Calculated properties

| Crystal | Symmetry | System | Theory | Remark | Result | experiment |
|---|---|---|---|---|---|---|
| wurtzite-kesterite Ag2ZnSnS4 | - | +1.5% isotropic strain within the (001) plane | GGA-PBEsol | - | energy relative to the unstrained cell 2.774 meV/atom; mean in-plane stress, positive in tension 1.337 GPa | - |
| TiTaPdAl3 | Amm2 | - | r²SCAN | - | density 7.369 g/cm³; mean distance to the nearest neighbour 2.749 Å; lattice constant a 3.846 Å; lattice constant b 3.927 Å; lattice constant c 12.42 Å; mean distance from the Pd site to its 12 nearest neighbours 2.803 Å | - |
| Pd2AuZn3 | P4/mmm | +1.5% isotropic strain within the (001) plane | r²SCAN | - | density of states within about 0.2 eV of the Fermi level 0.308 states/eV per atom; energy relative to the unstrained cell 1.872 meV/atom; mean in-plane stress, positive in tension 0.764 GPa | - |
| Ba8Si3GeO16 | Pm | - | HSE | - | calculated band gap 6.21 eV | - |
| TaPt | P4/mmm | - | EAM (force field) | doubtful: it relaxed to a cell whose proportions differ from the given one's by over 8%; without LO-TO splitting | highest zone-center phonon frequency 136 cm⁻¹ | - |
| Nb4B2SnSe | P-6m2 | - | GGA-PBEsol | - | formation energy -0.66 eV per atom | - |
| kesterite Cu2ZnGeS4 | - | +1.5% isotropic strain within the (110) plane | GGA-PBEsol | - | calculated smallest direct gap 0.532 eV | unstrained Cu2ZnGeS4 (I-4): band gap = 2.07 eV (300 K, optical transmission) |
| HfRh2Cu | P4/mmm | - | GGA-PBEsol | without LO-TO splitting | highest zone-center phonon frequency 218 cm⁻¹ | - |
| TiCrNiAl | F-43m | - | OFR2 | - | volume 13.8 Å³ per atom | - |
| TaNb2Cr2Mo | Cmmm | - | CHGNet 0.3.0 (machine-learned potential) | without LO-TO splitting | highest zone-center phonon frequency 254 cm⁻¹ | - |
| Ti4N4At3Br | Fmm2 | - | r²SCAN+D3(BJ) | - | formation energy -1.46 eV per atom | - |
| Mo4WRu | P4/mmm | - | MACE-MPA-0 (machine-learned potential) | - | volume 15.5 Å³ per atom | - |